Calculated properties

DFT (LDA) predicts that Cs2Al2Br3F3 (R3m) (on the lattice of Cs2Tl2Br3F3) has a theoretical band gap of 2.22 eV.
DFT-PBE gives In2Ga2P3Sb (Amm2) a theoretical band gap of 0.00 eV.
SCAN gives 2H-WS2 (P63/mmc) a theoretical band gap of 1.13 eV. As measured, it has a band gap of 1.4 eV (indirect, bulk).
HSE06@PBE predicts that BaCaZr2O6 (P4/mmm) (initial symmetry P4/mmm, configuration 2) has a theoretical band gap of 5.13 eV.
HSE06@PBE predicts that Ag2PbSnSe4 (I-4) ([110], [001] shear strain component = +3.38%) has a theoretical band gap of 1.13 eV.
DFT-PBEsol gives MoRhIr2 (P3m1) (lattice parameters set to MoRhCo2 values) a theoretical band gap of 0.00 eV.
DFT-HSE06 gives Cu3AgBr4 (P-43m) a theoretical band gap of 2.06 eV.
DFT (LDA) gives RbBe2BO3F2 (R32) (at 5 GPa) a theoretical band gap of 6.66 eV. Experimentally, RbBe2BO3F2 (R32) at ambient pressure has an optical gap of 8.18 eV (UV absorption edge).
GW (G₀W₀@PBEsol) predicts that BaTiO3 (BTO) (Amm2) (biaxially strained by +2.4% in the (100) plane, cell otherwise fixed) has a theoretical band gap of 4.40 eV. In the lab, BaTiO3 (P4mm) shows a band gap of 3.1 eV (undoped, approximate).
DFT-r2SCAN predicts that KBBF (KBe2BO3F2) (R32) (biaxially strained by -2.25% in the (0001) plane, cell otherwise fixed) has a theoretical band gap of 6.65 eV. When unstrained KBe2BO3F2 (R32) is measured, the optical gap is 8.43 eV (UV absorption edge).
B3LYP gives ScBi2GaO6 (R3) (-0.5% uniaxial strain parallel to [0001]) a theoretical band gap of 4.67 eV.
GFN1-xTB (tight binding) predicts that AlB3N4 (Imm2) (remark: doubtful: it relaxed to a cell whose proportions differ from the given one's by over 8%) has a theoretical band gap of 0.65 eV.
PBE0@PBE gives ZnSiS3 (Cc) (uniaxial [001] strain of +3%, laterally clamped) a theoretical band gap of 4.33 eV.
HSE03 predicts that 2H-tungsten diselenide (biaxially strained by -4.5% in the (0001) plane) has a theoretical band gap of 1.10 eV. In the lab, WSe2 (P63/mmc) shows a band gap of 1.2 eV (n-type).
DFT-PBE predicts that Fe3Ni5 (Pmm2) (biaxially strained by -1% in the (001) plane) has a theoretical band gap of 0.00 eV.
DFT (LDA) gives Ga2AlP2Sb (P3m1) (on the lattice of Ga2AlP2As) a theoretical band gap of 0.00 eV.
DFT-PBEsol predicts that Zr3Mo4CrN8 (P3m1) (+1.6% uniaxial strain along [0001], other dimensions held) (remark: doubtful) has a theoretical band gap of 0.00 eV.
HSE06@PBE gives Ga2TeSe (P3m1) (biaxially strained by +2.4% in the (0001) plane) a theoretical band gap of 0.00 eV. As measured, GaTe0.5Se0.5 (alloy, monoclinic, C2/m) has a band gap of 1.8 eV (nanostructure, photoluminescence).
DFT-PBE gives Sn4GeSi3 (Pmm2) (biaxially strained by +2.4% in the (010) plane, cell otherwise fixed) a theoretical band gap of 0.00 eV.
PBE0@PBE gives GeBiSb3Te7 (P3m1) (-1.6% uniaxial strain parallel to [1-100]) (remark: doubtful: the step to a band edge, which was taken from another method's bands, may not hold here) a theoretical band gap of 0.76 eV.
HSE03 predicts that a freestanding sheet of Sb6STe8 (+2.4% equibiaxial in-plane strain) has a theoretical band gap of 0.65 eV.
GW (G₀W₀@PBE) gives wurtzite silicon carbide (+2.4% uniaxial strain parallel to [1-100]) a theoretical band gap of 3.11 eV. Measurements on unstrained SiC (2H, P63mc) find a band gap of 3.3 eV.
HSE06@PBE gives WMoS2Te2 (P3m1) a theoretical band gap of 0.79 eV.
AM05 gives AgBr (silver(I) bromide) (Fm-3m) (lattice parameters set to AgCl values) a theoretical band gap of 0.59 eV. In experiments on unstrained AgBr (Fm-3m), the band gap is 2.5 eV (powder, UV-vis diffuse reflectance).
WC gives TiNi (R-3m) (at 9 GPa) a theoretical band gap of 0.00 eV. Experiment gives TiNi (phase not stated) at ambient pressure a band gap of 0 eV (metallic, no gap).
DFT (LDA) predicts that Ruddlesden-Popper strontium orthotitanate (-1% uniaxial strain parallel to [100]) has a theoretical band gap of 2.06 eV. When unstrained Sr2TiO4 (I4/mmm) is measured, the band gap is 3.5 eV (powder, UV-Vis against BaSO4).
DFT-r2SCAN predicts that Cd2ZrSiO6 (Fm-3m) has a theoretical band gap of 0.62 eV.
DFT-PBE predicts that TaNbMo2P4 (P3m1) has a theoretical band gap of 0.00 eV.
PW91 gives Pd2GeSi (P21/m) a theoretical band gap of 0.00 eV.
DFT-PBEsol predicts that Sr2SnTiO6 (I4/m) (biaxially strained by -1.5% in the (100) plane, cell otherwise fixed) has a theoretical band gap of 3.25 eV.
PW91 gives hexagonal potassium bismuthide (P63/mmc) (remark: doubtful: the gap is so narrow that the bands may be crossed or inverted) a theoretical band gap of 0.10 eV.
DFT (LDA) gives Mo4S7Se (Pm) (+2.25% uniaxial strain parallel to [010]) a theoretical band gap of 0.65 eV.